formula & space group & system & experiment & functional & remark & result \\
\hline
intermetallic Rh$_{2}$Ni$_{2}$Mg$_{3}$In & No. 69 & -1.5% biaxial strain in the (100) plane & - & r²SCAN & - & lattice parameter a 6.357 angstrom; unit-cell parameter b 8.451 angstrom; lattice parameter c 8.578 angstrom; theoretical density 7.365 g/cm3; average distance from each atom to its closest neighbor 2.644 angstrom; shortest bond length from Rh to its first coordination sphere 2.644 angstrom \\
ordered Rb$_{0.5}$Cs$_{0.5}$Au$_{2}$P & No. 119 & - & - & r²SCAN & without LO-TO splitting & highest Γ-point phonon frequency 452 cm⁻¹ \\
TiP$_{2}$O$_{6}$F$_{2}$ & No. 164 & -1.5% biaxial strain in the (0001) plane & - & HSE06+BSE & - & binding energy of the first direct exciton 1.399 eV; optical gap (lowest bright exciton) 3.412 eV; n at 589 nm including e–h interaction 1.833 \\
Sr2Ag8ZnHg & P-6m2 & - & - & GGA-PBEsol & - & atomic volume 21.0 Å^3/atom \\
EuMnSbF & No. 59 & - & - & HSE & - & calculated direct band gap 1.214 eV; largest local magnetic moment (spin contribution) 6.705 Bohr magnetons \\
CdSbCl & No. 11 & - & - & r2SCAN+D3(BJ) & doubtful: it relaxed to a cell whose proportions differ from the given one's by over 8%; without LO-TO splitting & highest Γ-point phonon frequency 221 cm⁻¹ \\
intermetallic AgCuZn$_{2}$ & No. 119 & - & - & PET-OMat-S (machine-learned potential) & - & isotropic shear modulus μ (Hill approximation) 22.84 GPa; polycrystalline Young's modulus (Hill) 63.61 GPa; elastic modulus C$_{11}$ 113.2 GPa; elastic modulus C$_{12}$ 107.2 GPa; elastic modulus C$_{13}$ 80.07 GPa; elastic modulus C$_{33}$ 127.0 GPa \\
Ti2VWN2 & P4mm & - & - & GGA-PBEsol & - & ρλ along the c-axis 43.49 10⁻¹⁶ Ω m² \\
SrNiGaGe2 & I4mm & - & - & r²SCAN & - & density of states N(E) averaged over approximately E$_{F}$ ± 0.2 eV 0.309 states/eV per atom; free-carrier plasma energy averaged over all directions 4.357 eV; bare in-plane plasma frequency ω$_{p}$,ab 4.183 eV; unscreened plasma frequency along c 4.687 eV; ρ$_{0λ}$ averaged over transport directions 18.83 10⁻¹⁶ Ω m²; ρλ figure of merit for basal-plane transport 20.33 10⁻¹⁶ Ω m² \\
Mg3Zn2 & P-3m1 & - & - & GGA-PBEsol & - & ρλ figure of merit for basal-plane transport 15.23 10⁻¹⁶ Ω m²; ρλ along the c-axis 21.79 10⁻¹⁶ Ω m²; ν (Hill average) 0.223; v$_{L}$ (polycrystal) 5.164 km/s; polycrystalline transverse sound velocity 3.084 km/s; Debye temperature Θ$_{D}$ from the average sound velocity 377.6 K \\
NaBa$_{4}$CuC$_{2}$O$_{10}$ & No. 121 & at 3 GPa & - & GGA-PBEsol & without LO-TO splitting & highest Γ-point phonon frequency 1444 cm⁻¹ \\
chalcopyrite AgAlS$_{2}$ & No. 122 & - & band gap = 3.13 eV (single crystal, room-temperature gap) & HSE & - & calculated bandgap energy 3.16 eV \\
ordered In$_{0.25}$Ga$_{0.75}$As$_{0.75}$Sb$_{0.25}$ & No. 156 & - & - & HSE & - & isotropic shear modulus μ (Hill approximation) 36.48 GPa; polycrystalline Young's modulus (Hill) 91.16 GPa; elastic modulus C$_{11}$ 112.4 GPa; elastic modulus C$_{12}$ 40.16 GPa; elastic modulus C$_{13}$ 26.48 GPa; elastic modulus C$_{33}$ 134.5 GPa \\
ordered BeCdSe$_{1.5}$S$_{0.5}$ & No. 8 & - & - & PET-MAD-S 1.6+D3(BJ) (machine-learned potential) & - & isotropic shear modulus μ (Hill approximation) 29.93 GPa; polycrystalline Young's modulus (Hill) 77.91 GPa; ν (Hill average) 0.302; v$_{L}$ (polycrystal) 4.569 km/s; polycrystalline transverse sound velocity 2.435 km/s; Debye temperature Θ$_{D}$ from the average sound velocity 293.3 K \\
sodium cadmium indium sulfide (NaCd$_{2}$InS$_{4}$) & No. 121 & - & - & r²SCAN & - & electron effective mass 0.21 m_e \\
ordered Zn$_{0.2}$Cd$_{0.8}$S$_{0.4}$Se$_{0.6}$ & No. 160 & -1% biaxial strain in the (0001) plane & - & DD-r2SCANH & - & calculated direct band gap 1.947 eV \\